| compound | space group | theory | V_MLIP (MLIP-relaxed geometry, not DFT-relaxed) [Å3/atom] | MLIP formation energy (MLIP-relaxed structure, no DFT relaxation) [eV/atom] | ML-potential decomposition energy (negative if stable, structure relaxed by the potential and not by DFT) [meV atom⁻¹] | measured |
|---|---|---|---|---|---|---|
| AlBe3CuPd | R3m, rhombohedral | a learned potential, on a structure that the potential relaxed and DFT didn't | 10.39 | -0.372 | 13 | - |
| LuAlMoO6 | P321 | a learned potential, on a structure that the potential relaxed and DFT didn't | 11.01 | -2.922 | 100 | - |
| AlBi5Mg4Na4 | Cc, monoclinic | a learned potential, on a structure that the potential relaxed and DFT didn't | 28.18 | -0.381 | 52 | - |
| CsOSSb | P21, monoclinic | a learned potential, on a structure that the potential relaxed and DFT didn't | 29.28 | -1.258 | 73 | - |
| AlLi2Si2Zn | P-4m2, tetragonal | a learned potential, on a structure that the potential relaxed and DFT didn't | 16.67 | -0.045 | 178 | - |
| GeKPt4 | P-6m2, hexagonal | a learned potential, on a structure that the potential relaxed and DFT didn't | 18.42 | -0.183 | 76 | - |
| Pt3Re5 | Amm2, orthorhombic | a learned potential, on a structure that the potential relaxed and DFT didn't | 14.55 | -0.139 | 62 | - |
| ZrOH | F-43m | a learned potential, on a structure that the potential relaxed and DFT didn't | 10.32 | -1.899 | 305 | - |
| AlCaK2Rh | P4/nmm, tetragonal | a learned potential, on a structure that the potential relaxed and DFT didn't | 37.37 | -0.331 | 125 | - |
| silver oxide | Pbcn, orthorhombic | a learned potential, on a structure that the potential relaxed and DFT didn't | 15.70 | 0.001 | 76 | Ag2O (Pn-3m): volume 17.50 Å³/atom (diffraction), formation enthalpy -30.5 kJ/mol (298 K) |
| B2Os4ReSiW2 | P4/mbm, tetragonal | a learned potential, on a structure that the potential relaxed and DFT didn't | 12.41 | -0.202 | 35 | - |
| AuHfSi | Pnma, orthorhombic | a learned potential, on a structure that the potential relaxed and DFT didn't | 16.76 | -0.594 | 14 | - |
| BiMgNa | Cmc21, orthorhombic | a learned potential, on a structure that the potential relaxed and DFT didn't | 27.21 | -0.461 | 44 | - |
| sodium trifluorostannate | Aem2, orthorhombic | a learned potential, on a structure that the potential relaxed and DFT didn't | 16.19 | -2.618 | 26 | - |
| YInZr2N2 | P63/mmc | a learned potential, on a structure that the potential relaxed and DFT didn't | 16.23 | -1.416 | 55 | - |
| CuNaP | P-6m2, hexagonal | a learned potential, on a structure that the potential relaxed and DFT didn't | 18.41 | -0.211 | 151 | - |